Calculated properties

Calculations on a Hf<sub>Y</sub> center in yttrium monoaluminate [R32] (1 in every 8 substituted) with PBE0@PBE yield a calculated largest energy gap near the Fermi level of 4.804 eV, a calculated gap between the highest occupied and lowest unoccupied levels of 1.937 eV, a total spin magnetic moment of the cell of 1 Bohr magnetons and a maximum site-projected spin moment of 0.366 Bohr magnetons. With PET-OMat-S (machine-learned potential), we obtain for Ir<sub>2</sub>FeMnLaAs<sub>12</sub> [P-1] a V/N of 18.1 Å³/atom. With GGA-PBEsol, we obtain for a baddeleyite-type NbNO(010) slab [P2<sub>1</sub>/c] (7.5 Å thick) a calculated direct band gap of 0.869 eV. Experiment gives NbNO (P21/c) a band gap of 2.1 eV (film). Calculations on niobium monophosphide [I4<sub>1</sub>md] with PET-OMAD-S (machine-learned potential) yield a V/N of 15.6 Å³/atom.